Computed values

When InBSb₂ (C222) is calculated with r2SCAN meta-GGA, the E_f is 0.6 eV per atom. We ran HSE06 hybrid DFT on W3Se4Te2 (P-3m1) (remark: doubtful: it includes the strain energy of another functional's geometry) and found that its E_f is -0.2 eV per atom. We ran DFT (PBEsol) on LiCuGa2SeS3 (P1) and found that its E_f is -0.8 eV per atom. We ran PET-OMAD-S (machine-learned potential) on Hf₃Pd₃Cu₂AuIn₃ (Imm2) and found that its E_f is -0.5 eV per atom. We ran DFT (PBEsol) on ordered MoAs₀.₄P₀.₆ (P6̄m2) and found that its E_f is -0.6 eV per atom. When Y₂AsSe (Pmmn) is calculated with HSE06 hybrid DFT (remark: doubtful: it includes the strain energy of another functional's geometry), the E_f is -2.0 eV per atom. When RuPt₃ (Pmmm) is calculated with DFT-LDA (remark: doubtful: it includes the strain energy of another functional's geometry), the E_f is 0.0 eV per atom. We ran PET-OMat-S (machine-learned potential) on InSn₂ (I4/mmm) (remark: doubtful: it relaxed to a cell whose proportions differ from the given one's by over 8%) and found that its E_f is 0.0 eV per atom. We ran r2SCAN meta-GGA on Y2IrIn (P4/mmm) and found that its E_f is -0.8 eV per atom. When Ag₂SnSSe₂ (Cmc2₁) is calculated with DFT (PBEsol), the E_f is -0.2 eV per atom. We ran r2SCAN meta-GGA on Cd₅HgS₄Te₂ (P3m1) and found that its E_f is -0.6 eV per atom. When Sc₂HfGaC (P4/mmm) is calculated with DFT (PBEsol), the E_f is -0.7 eV per atom. We ran r2SCAN+D4 on Cu₃AsSe₄ (P4̄3m) and found that its E_f is -0.2 eV per atom. In experiments on Cu3AsSe4 (I-42m), the formation enthalpy is -150 kJ/mol (at 298 K, by electromotive force measurements). When AgIn3P2Se2 (P-4m2) is calculated with r2SCAN meta-GGA, the E_f is -0.5 eV per atom. When ordered InAs₀.₂Sb₀.₈ (R3m) is calculated with r2SCAN meta-GGA, the E_f is -0.3 eV per atom. When NbVB8 (C2/m) is calculated with RPA@r2SCAN, the E_f is -0.1 eV per atom. We ran r2SCAN meta-GGA on Ca₂SF₂ (I4/mmm) and found that its E_f is -3.4 eV per atom. When CaHfP (P4/nmm) is calculated with OFR2, the E_f is -0.9 eV per atom. We ran r2SCAN+D3(BJ) on Ba₂CaSrTaNbO₉ (P3m1) and found that its E_f is -3.2 eV per atom. We ran HSE06 hybrid DFT on NbCd₃ (Pm3̄m) and found that its E_f is 0.1 eV per atom. We ran DFT-LDA on Sc3S2 (R-3m) and found that its E_f is -1.7 eV per atom. When MgIn2Te4 (P-42m) is calculated with DFT (PBEsol), the E_f is -0.4 eV per atom. We ran DFT-LDA on CuAgMnSbS₄ (I4̄) (remark: doubtful: it includes the strain energy of another functional's geometry) and found that its E_f is -0.2 eV per atom. We ran HSE06 hybrid DFT on Ba₂InSn₃ (Cm) (remark: doubtful: it relaxed to a cell whose proportions differ from the given one's by over 8%) and found that its E_f is -0.6 eV per atom.